Within PBE+D3(BJ), BaCa3O4 (C2/m) (-0.75% biaxial strain in the (010) plane) is found to have a volume of 15.8 Å³/atom.
Within rev-vdW-DF2, zinc-blende ZnSe (F-43m) is found to have a volume of 23.5 Å³/atom. Experimentally, it has a volume of 22.76 Å³/atom (diffraction).